Calculated properties

GFN1-xTB (tight binding) run on hexagonal BN, [1-100], [11-20] shear strain component = +1.8% finished: E_strain = 2.797 meV atom⁻¹, σ_shear = 5.432 GPa
PBE+D3(BJ) run on SnSTe (R3m), lattice parameters set to MoSTe values finished: average distance from each atom to its closest neighbor = 2.701 Å, ⟨d_NN⟩ (Sn site, 6-fold coordination) = 2.827 Å
vdW-DF-C09 run on Bi3Cu3Sn2 (Pmm2) (remark: doubtful: it relaxed to a cell whose proportions differ from the given one's by over 8%) finished: electronic density of states near the Fermi level (within about 0.2 eV) = 0.427 states/eV per atom
PET-MAD-S 1.6 (machine-learned potential) run on HfZrSi2O8 (I-4), +1% uniaxial strain along [001] finished: V/N = 10 Å³ per atom
r2SCAN run on TaNb5Bi6 (Cm) finished: V/N = 23 Å³ per atom
PBE run on HfVGe2 (R-3m), lattice parameters set to HfTiGe2 values finished: magnetization M = 0.2 μB/atom
PBE+U run on Ba2HfSi2O8 (P4bm) finished: calculated energy band gap = 4.5 eV
revTPSS run on PtNi3GeSi3 (Pm) finished: calculated energy band gap = 0.0 eV
vdW-DF2 run on Lu2GaScO6 (P-6m2) finished: conduction-band effective mass = 0.85 m₀
HSE06 run on MnS (P63/mmc), pressurized to 10 GPa finished: magnetization M = 0.0 μB/atom
PET-OMAD-S (machine-learned potential) run on Zn2TeS (P-4m2) finished: V/N = 23 Å³ per atom
HSE03 run on cubic BaTiO3 finished: calculated energy band gap = 2.8 eV [observed: band gap = 3.41 eV (thermal gap from high-temperature equilibrium conductivity (above 600 C), conductivity minimum vs PO2)]
AM05 run on Ag2TaSbO6 (R-3) finished: V/N = 12 Å³ per atom
r2SCAN run on ZrHfO4 (P21/c) finished: V/N = 13 Å³ per atom
PBEsol run on Pd3GaBiS2 (R-3m) (remark: doubtful: it includes the strain energy of another functional's geometry) finished: E_f = -0.4 eV/atom
GFN1-xTB (tight binding) run on β-Si3N4 (P63/m), relaxed from P63/m finished: V/N = 11 Å³ per atom [observed: volume = 10.39 Å³/atom (150 K, diffraction)]
EAM (force field) run on CoNiAl5 (Cm) finished: V/N = 15 Å³ per atom
LDA run on HfSnSiGeO8 (I-4m2) finished: conduction-band effective mass = 0.35 m₀
LDA+U run on HfVTi2O8 (Cmmm), +1.6% uniaxial deformation along [100] finished: maximum site-projected spin moment = 0.961 μB
LDA run on Ga4N3As (Cm) finished: electronic density of states near the Fermi level (within about 0.2 eV) = 0.076 states/eV per atom
TPSS run on Mn2SSe (C222), [001], [100] shear strain component = +1.12% finished: magnetization M = 0.0 μB/atom
LDA run on Mn2Co4SiSb (R-3m) (remark: doubtful) finished: degree of spin polarisation around E_F = -26.95 %
PBEsol run on PdH (Fm-3m), +1.6% biaxial strain in the (001) plane finished: V/N = 9 Å³ per atom [observed: unstrained PdH (Fm-3m): volume = 8.52 Å³/atom (diffraction)]
AM05 run on VCoSi (F-43m) finished: reciprocal of the direction-averaged inverse hole effective mass = 0.676 m₀, modulus of rigidity (Hill average) = 108.5 GPa, E_VRH = 276.5 GPa, C11 = 347.1 GPa, C12 = 132.6 GPa
r2SCAN+D3(BJ) run on KBiHf2O6 (C2/m) (remark: without LO-TO splitting) finished: highest phonon wavenumber at q = 0 (without LO–TO splitting) = 777 cm⁻¹
rSCAN run on VW2MoS8 (P3m1), pressurized to 2 GPa finished: magnetization M = 0.1 μB/atom
PBE run on TaNbCo6Al4 (Pmm2) finished: E_f = -0.4 eV/atom
PBE run on LaB6 (Pm-3m) (remark: without LO-TO splitting) finished: highest phonon wavenumber at q = 0 (without LO–TO splitting) = 1254 cm⁻¹ [observed: highest zone-centre phonon = 1256 cm⁻¹ (single crystal, A1g mode, highest of the Raman-active modes, Raman scattering)]
PBEsol run on 21R-SiC, ε_biax = +0.8% in the (0001) plane finished: reciprocal of the direction-averaged inverse hole effective mass = 0.619 m₀, E_strain = 2.380 meV atom⁻¹, average in-plane stress (tensile positive) = 4.609 GPa [observed: unstrained SiC (4H, P63mc): hole mass = 1 m_e (300 K)]
PBEsol run on CsAg2In2As3 (P-4m2) (remark: without LO-TO splitting) finished: highest phonon wavenumber at q = 0 (without LO–TO splitting) = 189 cm⁻¹
PBE run on BiSbSe3, nanosheet finished: electron affinity (EA) = 5.0 eV
PBEsol run on YPt2InP (P4/nmm) finished: electronic density of states near the Fermi level (within about 0.2 eV) = 0.653 states/eV per atom